First-principles data

Formula  Space group  Case  experiment  Theory  Remark  Calculated band gap [eV]
ordered CdSe<sub>0.5</sub>S<sub>0.25</sub>Te<sub>0.25</sub>  Pmm2  +1.5% uniaxial strain along [100]  -  r2SCAN  -  0.89
H<sub>4</sub>CoO<sub>2</sub>BrCl  Cm  no spin  -  TPSS  -  0.00
GaSe  -  freestanding sheet, +0.8% biaxial strain in its plane  -  PBEsol  -  1.91
WTeO<sub>6</sub>  P4mm  -  -  HSE06  -  1.86
ordered TiCoGe<sub>0.5</sub>Si<sub>0.5</sub>  Pmn2<sub>1</sub>  -  -  vdW-DF-C09  -  0.00
NbMo<sub>3</sub>C<sub>2</sub>N<sub>2</sub>  P3m1  +1.2% biaxial strain in the (0001) plane  -  PBEsol  -  0.00
cubic perovskite CaSnO<sub>3</sub>  Pm-3m  -  CaSnO3 (orthorhombic perovskite, Pnma): band gap = 4.4 eV  PBE  -  1.50
PtPdSn8  C222  +2% uniaxial strain along [100]  -  PBEsol  -  0.00
WS<sub>2</sub>  P6<sub>3</sub>/mmc  +3.6% biaxial strain in the (0001) plane, other dimensions held  unstrained WS2 (2H, P63/mmc): band gap = 1.4 eV (bulk, indirect)  PBE  -  0.59
MgCd<sub>2</sub>S<sub>2</sub>Se  P3m1  -2.4% biaxial strain in the (11-20) plane  -  HSE06@PBE  -  1.97
6R-PbI<sub>2</sub>  -  -  PbI2 (P-3m1): band gap = 2.55 eV  GW (G₀W₀@PBE)  -  3.02
NbMoW<sub>2</sub>S<sub>4</sub>Se<sub>4</sub>  P-6m2  -  -  GFN1-xTB (tight binding)  -  0.00
ScAlO3  R3c  -  -  LAK  -  5.41
orthorhombic perovskite MgGeO<sub>3</sub>  -  +1.5% uniaxial strain along [001]  unstrained MgGeO3 (Pbca): optical gap = 5.68 eV (polycrystal, 295 K, diffuse reflectance)  mBJ  -  4.56
YNbO<sub>4</sub>  I-4m2  +2% uniaxial strain along [110]  unstrained YNbO4 (monoclinic fergusonite, C2/c): band gap = 4.56 eV (powder, 300 K, diffuse reflectance)  HSE06@PBE  -  3.79
TiSi  Cmmm  +1% biaxial strain in the (010) plane  unstrained TiSi (Pnma): band gap = 0 eV (metallic, no gap)  optB86b-vdW  -  0.00
BaAl<sub>2</sub>TiO<sub>6</sub>  P4/mmm  on the lattice of SrAl2TiO6  -  r2SCAN  -  0.64
PbFCl-type BaHBr  -  on the lattice of BaFBr  -  PBE  -  3.23
InGa<sub>2</sub>Al<sub>3</sub>N<sub>6</sub>  Cm  +3% uniaxial strain along [100]  -  GW (G₀W₀@PBEsol)  -  3.46
RuAl<sub>2</sub>  Fddd  -  band gap = 0.3 eV (polycrystal, 95% dense, Arrhenius fit of resistivity above 500 K)  PBEsol  doubtful: the gap is so narrow that the bands may be crossed or inverted  0.08
RuNiSi<sub>2</sub>  P2<sub>1</sub>  -2% uniaxial strain along [010]  -  r2SCAN  -  0.00
ordered Cd<sub>0.75</sub>Hg<sub>0.25</sub>Te  Cm  +2% biaxial strain in the (100) plane  Cd0.75Hg0.25Te (alloy, F-43m): optical gap = 1.15 eV (film, electrodeposited as x = 0.72, annealed at 300 C with Hg loss, optical absorption)  PBEsol  doubtful: the gap is so narrow that the bands may be crossed or inverted  0.12
LaAgOS  P3m1  at 0.5 GPa  -  HSE06  -  1.07
Pb<sub>2</sub>SnTiO<sub>6</sub>  P4mm  -  -  revPBE  -  2.22
HfTaNb<sub>2</sub>N<sub>4</sub>  Pmm2  -1.5% biaxial strain in the (001) plane  -  LDA  -  0.00
SnO<sub>2</sub>  P3<sub>2</sub>21  -  SnO2 (P42/mnm): band gap = 3.5 eV (approximate)  HSE06@PBE  -  3.42
Rb<sub>2</sub>Cu<sub>3</sub>S<sub>4</sub>  Fmmm  -  -  WC  -  0.00
ordered In<sub>0.75</sub>Al<sub>0.25</sub>N  P3m1  -  -  r²SCAN+rVV10  -  0.58
PbGeSi4  Imm2  -  -  TASK  -  0.43
YLuAl2O6  P-3m1  at 20 GPa  -  PBE  -  4.07
La<sub>5</sub>YO<sub>9</sub>  R3  +2.4% biaxial strain in the (0001) plane  -  HSE06@PBE  -  5.42
MoRuCuAl6  I4mm  -  -  LDA  -  0.00